Simulation summary

formula  symmetry  case  theory  remark  highest-frequency Γ mode without LO–TO splitting [1/cm]  experimental value
AlNbO4  F-43m, no. 216  -  PBEsol  without LO-TO splitting  1024  -
Ba2SrY  Cmmm, no. 65  -  PBEsol  without LO-TO splitting  105  -
Fe3MgSn2  P6/mmm, no. 191  -  r2SCAN  doubtful; without LO-TO splitting  329  -
AsGaS3Se  P1, no. 1  -  SevenNet-l3i5 (machine-learned potential)  without LO-TO splitting  372  -
Au2BrCs3  Immm, no. 71  at 2 GPa  PBEsol  without LO-TO splitting  108  -
Br6Cu2W  R-3, no. 148  -  rVV10  without LO-TO splitting  199  -
Y2AsN  P4/mmm  at 2.5 GPa  vdW-DF3-opt2  without LO-TO splitting  299  -
GeTe2  P-3m1, no. 164  -  PBEsol  without LO-TO splitting  162  -
ordered Ba1.5Sr0.5N2Br  P1, no. 1  -  PET-OMat-S (machine-learned potential)  without LO-TO splitting  1267  -
LiNaZnS2  C2/c  -  PBEsol  without LO-TO splitting  398  -
BaCd2N2  P-3m1, no. 164  -  PET-OMAD-S (machine-learned potential)  without LO-TO splitting  408  -
CuSnZr2  P4/mmm, no. 123  in the Ti2CuSn lattice  optPBE-vdW  without LO-TO splitting  288  -
Sr2SnO4  Cmce  at 5 GPa  PBEsol  without LO-TO splitting  782  -
Ta2SiGe  Cmmm  -  PBEsol  without LO-TO splitting  405  -
Sn3SiO8  Cmmm  -  r2SCAN  without LO-TO splitting  812  -
AsTiZr  I4/mmm, no. 139  -  HSE06  without LO-TO splitting  367  -
GeIn4Sb2Te  I-42m, no. 121  -  r2SCAN  without LO-TO splitting  228  -
ScNi4Cu  F-43m  -  PBEsol  without LO-TO splitting  405  -
Al4Cu2IrRu  P3m1, no. 156  -  PET-OMat-S (machine-learned potential)  without LO-TO splitting  370  -
monoclinic P2W  -  -3% equibiaxial strain in (100)  PBEsol  without LO-TO splitting  486  unstrained P2W (C2/m): highest zone-centre phonon 508 cm⁻¹ (single crystal, Raman scattering)
AgAlTe2  Pmn2_1, no. 31  +1.6% equibiaxial strain in (100)  r2SCAN  without LO-TO splitting  353  -
CsK2AsO4  I-42m  at 5 GPa  PBEsol  without LO-TO splitting  793  -
BSb  P4_2/mnm, no. 136  -  HSE06  without LO-TO splitting  685  -
Al2Hg  Fm-3m, no. 225  -  r2SCAN  without LO-TO splitting  227  -